First-principles data

Compound	Space group	Case	Functional	Result	measured
Ta₄AlB₄	Immm	NSP calculation	DFT (r2SCAN)	V/N 12 Å³ per atom	-
LiFe₂F₆	C2	-	r²SCAN+U	V/N 11 Å³ per atom	LiFe2F6 (P42nm): volume 11.34 Å³/atom (diffraction)
Ba₂SrMoO₆	P2₁/c	-	DFT (r2SCAN)	magnetization M 0.0 Bohr magnetons per atom	-
CoNbI₆	Pc	-	r²SCAN+U+rVV10	theoretical bandgap energy 0.3 eV	-
Ag₃AsO₄	P4̄3n	-	hybrid DFT (HSE06)	V/N 15 Å³ per atom	volume 14.31 Å³/atom (diffraction)
double perovskite Y₂CoMnO₆	-	-	r²SCAN+U	theoretical bandgap energy 1.9 eV	-
Rb4Mg2FeCl11	Amm2	-	r²SCAN+U+rVV10	E_form -2.0 eV per atom	-
KZnAs	P6₃/mmc	-	HSEsol	V/N 26 Å³ per atom	volume 26.43 Å³/atom (diffraction)
ZnInNTe	Pna2₁	-	DFT (r2SCAN)	density ρ 6.38 g/cm^3; E_coh 2.97 eV per atom	-
ullmannite-type BiIrSe	-	species: Se	r²SCAN+rVV10	reaction energy for release of solid selenium 0.91 eV per Se atom; first-step mass loss due to Se release 16.4 %	-
YMnB	P4/nmm	-	r²SCAN+rVV10	V/N 17 Å³ per atom	-
LiSn₂Te₃	Immm	NSP calculation	DFT (r2SCAN)	V/N 29 Å³ per atom	-
Al(N3)3	R-3	-	DD-RSH-CAM	theoretical bandgap energy 7.5 eV	-
Hf₄ZrTi	P6̄m2	-	DFT (PBE)	elastic bulk modulus 106 GPa; modulus of elasticity in shear 58 GPa; tensile modulus 147 GPa	-
SiNF	P213	-	hybrid DFT (HSE06)	theoretical bandgap energy 5.3 eV	-
Sr₂Mn₂NiSb₄	P4mm	-	DFT (r2SCAN)	E_form -0.7 eV per atom	-
Ge2Sb2Te5	P3m1	-	DFT (r2SCAN)	theoretical bandgap energy 0.3 eV	Ge2Sb2Te5 (phase not stated): optical gap 0.5 eV (polycrystal, optical absorption)
CaUMoO₆	P1̄	-	r²SCAN+U	theoretical bandgap energy 1.0 eV	-
LaHfTa₂N₅	Cmcm	-	DFT (PBE)	modulus of elasticity in shear 122.8 GPa; tensile modulus 312 GPa	-
UNi₂	P6₃/mmc	-	DFT (PBE)	E_form -0.2 eV per atom	formation enthalpy -113.7 kJ/mol (295 K, solution calorimetry in liquid aluminium)
KMnCrTe2	P42/mmc	-	hybrid DFT (HSE06)	theoretical bandgap energy 1.5 eV	-
La₂Al₃I₁₂Br₃	C2	-	DFT (r2SCAN)	density ρ 2.53 g/cm^3; E_coh 3.16 eV per atom	-
GeSi₂H	P3̄m1	-	hybrid DFT (HSE06)	theoretical lowest direct bandgap 1.32 eV	-
Ni₅O₄(AsO₄)₂	C2	-	r²SCAN+U	V/N 11 Å³ per atom	-
Mn₃FeSe₅	P1	-	DFT (r2SCAN)	E_form -0.7 eV per atom	-
LiNi₄ZnGe₂	P4/mmm	-	DFT (r2SCAN)	magnetization M 0.0 Bohr magnetons per atom	-
LuHf₂TaO₈	Cmc2₁	-	DFT (r2SCAN)	density ρ 10.09 g/cm^3; E_coh 7.60 eV per atom	-
WICl₃	C2/m	-	HSEsol	magnetization M 0.0 Bohr magnetons per atom	-
PaAuSi	P6̄m2	-	DFT (r2SCAN)	V/N 20 Å³ per atom	-
TlBiF₄	I4₁/amd	-	optB86b-vdW	density ρ 7.69 g/cm^3; energy relative to the most stable decomposition products 67 meV atom⁻¹	-
Cs₂Hg₂CdTe₄	Ibam	-	r²SCAN+rVV10	energy release (−ΔE) on reactive uptake of O₂ 3.62 eV per molecule; gravimetric O₂ uptake in the first step 5.0 %	-
YbPdIn₂	Cmcm	-	DFT (r2SCAN)	modulus of elasticity in shear 29 GPa; tensile modulus 78 GPa	-